With PET-MAD-S 1.6 (machine-learned potential), we obtain for Sc2AlN3 (C2/c) (+1.5% biaxial strain in the (100) plane) a strain energy per atom of 7.365 meV atom⁻¹ and a mean in-plane stress (negative in compression) of 7.302 GPa. Calculations on 3R-WS2 (R3m) with SevenNet-l3i5+D3(BJ) (machine-learned potential) yield an E_form of -1.0 eV per atom. As measured, WS2 (hexagonal, P63/mmc) has a formation enthalpy of -259.4 kJ/mol (298 K). With PBEsol, we obtain for L12 ScPd3 (Pm-3m) a min. optical phonon freq. at Γ (imag. as negative) of 141.0 1/cm. Calculations on rock-salt NbN with HSE06 yield a calculated VBM–CBM gap of 0.0 eV. Experimentally, it has a band gap of 0 eV (a metal, no gap).